Simulation summary

VPd (P4/nmm) by r2SCAN => cell volume per atom 14 Å3/atom
Cd3Zn3S2Te2Se2 (Pm) by PBEsol => cell volume per atom 26 Å3/atom
TiO (Fm-3m) by r2SCAN => cell volume per atom 10 Å3/atom [observed: volume = 9.89 Å³/atom (diffraction)]
Sc4Pt2CuCd (C2/m) by PBEsol => cell volume per atom 18 Å3/atom
Cu4Mg2TiSnS2Te6 (Cm) by PBEsol => cell volume per atom 26 Å3/atom
Hf2CuIn (I4/mmm) by PBEsol => cell volume per atom 18 Å3/atom
KNaNb2O6 (P4/mmm) by PBEsol => cell volume per atom 12 Å3/atom
Ti3S (Cmcm) by PET-MAD-S 1.6 (machine-learned potential) => cell volume per atom 15 Å3/atom
V4Cr2Mn3 (P-3m1) by PBEsol => cell volume per atom 12 Å3/atom
TaNb3N4O4 (Cm) by MACE-MPA-0 (machine-learned potential) => cell volume per atom 14 Å3/atom
Sc4Te4Se (P-1) by MACE-MPA-0 (machine-learned potential) => cell volume per atom 27 Å3/atom
WSSe (P-6m2) by PET-MAD-S 1.6+D3(BJ) (machine-learned potential) => cell volume per atom 19 Å3/atom
WMo2Cr (F-43m) by PBEsol => cell volume per atom 14 Å3/atom
Ge6As4SbP (Cm) by rev-vdW-DF2 => cell volume per atom 24 Å3/atom
ScTi3Co8 (R3m) by PBEsol => cell volume per atom 12 Å3/atom
Zr2V3Ir (R-3m) by r2SCAN+SOC => cell volume per atom 16 Å3/atom